Calculated properties

DFT-PBEsol run on AgAuCa2Sb4 (P-4m2, #115) finished: density of states within about 0.2 eV of the Fermi level = 0.471 states/eV per atom
DFT-PBE run on CoFePt2 (Fm-3m, #225) (remark: not the ground state) finished: density of states within about 0.2 eV of the Fermi level = 1.326 states/eV per atom, mean Fermi velocity = 2.623 10⁵ m/s, spin polarisation near the Fermi level = -81.64 %, largest spin moment on one atom = 2.993 μB
revPBE run on Au5Rb (P6/mmm, #191), on the lattice of BaAu5 finished: density of states within about 0.2 eV of the Fermi level = 0.202 states/eV per atom
RPBE run on CrHfN3Zr (P3m1, #156), on the lattice of HfZrTiN3 finished: density of states within about 0.2 eV of the Fermi level = 0.344 states/eV per atom, spin polarisation near the Fermi level = -7.69 %, largest spin moment on one atom = 2.476 μB
DFT (LDA) run on MoS3SeSn (P3m1, #156) (remark: doubtful) finished: density of states within about 0.2 eV of the Fermi level = 0.186 states/eV per atom
DFT-r2SCAN run on GeSi4C5 (Cm), +3% biaxial strain in the (100) plane finished: density of states within about 0.2 eV of the Fermi level = 0.075 states/eV per atom, mean in-plane stress, positive in tension = 9.598 GPa
AM05 run on BiMn (P6_3/mmc, #194), -2.25% biaxial strain in the (11-20) plane finished: density of states within about 0.2 eV of the Fermi level = 0.548 states/eV per atom, mean Fermi velocity = 4.989 10⁵ m/s, spin polarisation near the Fermi level = -0.87 %, largest spin moment on one atom = 3.330 μB, energy relative to the unstrained cell = 7.911 meV/atom, mean in-plane stress, positive in tension = -2.661 GPa [experiment: BiMn (P63/mmc): ordered moment = 3.9 μB (for Mn, at 5 K, by neutron diffraction, on a single crystal)]
DFT-PBEsol run on Au3Cu3Sn2 (Amm2, #38) finished: density of states within about 0.2 eV of the Fermi level = 0.268 states/eV per atom